Computed values

The (100) face of gallium aluminum arsenide Ga₂AlAs₃ (#44) (4.1 Å film) was studied in DFT (PBE), where its E_vac − E_VBM equals 5.38 eV.
Within DFT (PBE), the (010) face of ordered Si₀.₅Sn₀.₅ (#38) (15.0 Å film, hydrogen-capped) (remark: doubtful) is found to have a DOS near EF (about ±0.2 eV) of 0.025 states/eV per atom.
Within DFT (PBE), the (001) face of TiGeSi (#15) (8.6 Å film) (remark: doubtful: it includes the strain energy of another functional's geometry) is found to have a γ_surf of 1.65 J m-2.
Within DFT-LDA, the (110) surface of zinc-blende GaSb (F-43m) (8.6 Å film) is found to have a computed Eg^dir of 0.967 eV. In the lab, bulk GaSb (zincblende, F-43m) shows a band gap of 0.7 eV (300 K).